{"compound": "ordered Hf₀.₅Zr₁.₅MoN₃", "space_group": "P-3m1, No. 164", "system": "ε_biax = -1% in the (11-20) plane", "method": "GGA-PBEsol", "(11-20) out-of-plane strain [%]": 0.797}
{"compound": "K1 La1 O6 Sn2", "space_group": "Fm-3m, No. 225", "method": "MACE-MPA-0+D3(BJ) (machine-learned potential)", "average volume per atom [Å^3/atom]": 13.4}
{"compound": "CuAu-I ordered In₀.₅Ga₀.₅As", "space_group": "P-4m2, No. 115", "method": "PET-OMAD-S+D3(BJ) (machine-learned potential)", "bulk modulus K [GPa]": 63}
{"compound": "N2 W1 Zr1", "space_group": "P-6, No. 174", "system": "ε_biax = -3% in the (0001) plane", "method": "r2SCAN meta-GGA", "(0001) out-of-plane strain [%]": 1.773}
{"compound": "Re1 S2 Se2 W1", "space_group": "Pm, No. 6", "system": "ε_biax = +1.5% in the (001) plane", "method": "PBE+D3(BJ)", "unit-cell parameter a [Å]": 5.633, "b-axis lattice constant [Å]": 3.233, "lattice parameter c [Å]": 12.35, "calculated density [g/cm³]": 8.744, "average nearest-neighbor distance ⟨d_NN⟩ [Å]": 2.435, "shortest S–neighbor distance in the first coordination shell [Å]": 2.362}
{"compound": "AgAl", "space_group": "R-3m", "system": "+2.4% biaxial strain in the (0001) plane", "method": "GGA-PBE", "density of states within about 0.2 eV of the Fermi energy [states/eV per atom]": 0.358, "⟨v_F⟩ [10⁵ m/s]": 10.15}
{"compound": "monoclinic lithium zirconate", "system": "ε_biax = -3% in the (001) plane", "method": "rigid-ion Morse (force field)", "average volume per atom [Å^3/atom]": 9.7}
{"compound": "hafnium (Hf)", "space_group": "P6/mmm, No. 191", "lab value": "Hf (P63/mmc): volume 22.35 Å³/atom (diffraction)", "method": "CHGNet 0.3.0 (machine-learned potential)", "average volume per atom [Å^3/atom]": 22.1}
{"compound": "layered hexagonal AlN", "space_group": "P63/mmc", "system": "started as P63/mmc", "lab value": "AlN (phase not stated): band gap 6.2 eV (extrapolated to 0 K, Varshni fit)", "method": "HSE06 hybrid DFT", "calculated E_gap [eV]": 4.75}
{"compound": "sodium iron arsenide (NaFeAs)", "space_group": "P4/nmm, No. 129", "system": "+2% [001] uniaxial strain", "lab value": "unstrained NaFeAs (P4/nmm): highest zone-centre phonon 281 cm⁻¹ (single crystal, polarised Raman scattering)", "method": "GGA-PBE", "remark": "doubtful; without LO-TO splitting", "highest optical phonon frequency at Γ [cm⁻¹]": 297}
{"compound": "γ-titanium aluminide", "method": "PET-OMAD-S (machine-learned potential)", "average volume per atom [Å^3/atom]": 15.8}
{"compound": "La2 Lu1 O6 Y1", "space_group": "P3m1, No. 156", "system": "ε_biax = -2% in the (0001) plane", "method": "GGA-PBE", "calculated E_gap [eV]": 3.35}
{"compound": "ordered PbSi₀.₅Ge₀.₅N₂", "space_group": "P3m1, No. 156", "system": "ε_biax = -1% in the (0001) plane", "method": "PBE+D3(BJ)", "average volume per atom [Å^3/atom]": 15.5}
{"compound": "Ti1 W4", "space_group": "I4/m, No. 87", "method": "PET-OMAD-S (machine-learned potential)", "remark": "without LO-TO splitting", "highest optical phonon frequency at Γ [cm⁻¹]": 281}
{"compound": "S1 Se3 Sn6 Te2", "space_group": "C2/m, No. 12", "system": "ε_biax = +2.4% in the (001) plane", "method": "DFT-LDA", "calculated E_gap [eV]": 0.00}
{"compound": "In3 N8 V3", "space_group": "P-6, No. 174", "method": "GGA-PBE", "enthalpy of formation [eV/atom]": -0.18}
{"compound": "Cu1 F4 Na2", "space_group": "P2₁/c, No. 14", "system": "ε_biax = -0.75% in the (100) plane", "lab value": "unstrained Cu1 F4 Na2 (P21/c): volume 12.26 Å³/atom (diffraction)", "method": "GGA-PBEsol", "average volume per atom [Å^3/atom]": 12.1}
{"compound": "yttrium nickelate (YNiO₃)", "space_group": "R-3c, No. 167", "method": "GGA-PBEsol", "calculated density [g/cm³]": 6.394, "average nearest-neighbor distance ⟨d_NN⟩ [Å]": 1.972, "unit-cell parameter a [Å]": 5.358, "lattice parameter c [Å]": 12.26, "average distance from the Y site to its 6 nearest neighbors [Å]": 2.414}
{"compound": "Co2HfSi2", "space_group": "I4/mmm", "system": "-0.8% biaxial strain in the (001) plane", "method": "MACE-MPA-0 (machine-learned potential)", "total energy per atom referenced to zero strain [meV atom⁻¹]": 1.394, "half-trace of the in-plane stress tensor (compression negative) [GPa]": -2.106}
{"compound": "Bi1 Cu1 Li1", "space_group": "F-43m, No. 216", "method": "vdW-DF-cx", "density of states within about 0.2 eV of the Fermi energy [states/eV per atom]": 0.458, "⟨v_F⟩ [10⁵ m/s]": 7.291}
{"compound": "GaAlAsSb", "space_group": "P3m1", "system": "+1% uniaxial strain along [1-100], other dimensions held", "method": "r2SCAN meta-GGA", "total energy per atom referenced to zero strain [meV atom⁻¹]": 0.965, "uniaxial stress (+ tensile, − compressive) [GPa]": 1.157}
{"compound": "ordered GaP₀.₂As₀.₈", "space_group": "R3m, No. 160", "system": "ε_biax = +1.5% in the (0001) plane", "method": "r2SCAN meta-GGA", "reciprocal of the direction-averaged inverse hole effective mass [m₀]": 0.142, "total energy per atom referenced to zero strain [meV atom⁻¹]": 5.141, "half-trace of the in-plane stress tensor (compression negative) [GPa]": 2.506}
{"compound": "Fe1 Mg1 O2", "space_group": "C2/m, No. 12", "method": "GGA-PBEsol", "remark": "not the ground state", "net magnetic moment μ [μ_B/atom]": 0.00}
{"compound": "Mg1 Pb1 S2", "space_group": "R3m, No. 160", "method": "rev-vdW-DF2", "unit-cell parameter a [Å]": 4.088, "lattice parameter c [Å]": 23.34, "calculated density [g/cm³]": 4.360, "average nearest-neighbor distance ⟨d_NN⟩ [Å]": 2.549, "shortest Pb–neighbor distance in the first coordination shell [Å]": 2.759, "distance from Pb to its farthest first-shell neighbor [Å]": 2.759}
{"compound": "C1 N1 Ti1 W1", "space_group": "P-3m1, No. 164", "system": "ε_biax = +0.75% in the (0001) plane", "method": "GGA-PBE", "remark": "doubtful: it includes the strain energy of another functional's geometry", "total energy per atom referenced to zero strain [meV atom⁻¹]": -3.035}
{"compound": "C2 Hf5 N3", "space_group": "R-3m, No. 166", "system": "ε_biax = -4.5% in the (0001) plane", "method": "GGA-PBEsol", "calculated E_gap [eV]": 0.00}
{"compound": "Mg2Zn3O5", "space_group": "Imm2", "system": "+1% biaxial strain in the (001) plane, other dimensions held", "method": "r2SCAN meta-GGA", "effective mass of electrons [m₀]": 0.28}
{"compound": "CoNi2Si6", "space_group": "P-3m1", "method": "GGA-PBEsol", "density of states within about 0.2 eV of the Fermi energy [states/eV per atom]": 0.177}
{"compound": "tin disulfide (SnS₂)", "space_group": "Imma, No. 74", "method": "PBE+D3(BJ)", "average volume per atom [Å^3/atom]": 23.2}
{"compound": "PbHfO3", "space_group": "Pnma", "lab value": "PbHfO3 (Pbam): volume 14.12 Å³/atom (diffraction)", "method": "GGA-PBE", "average volume per atom [Å^3/atom]": 14.1}
{"compound": "gallium selenide (GaSe)", "system": "two-dimensional structure", "method": "GGA-PBEsol", "IP [eV]": 5.87}
{"compound": "GaAlN2", "space_group": "P3m1", "system": "+1% uniaxial strain along [0001]", "method": "MS2", "calculated E_gap [eV]": 2.65}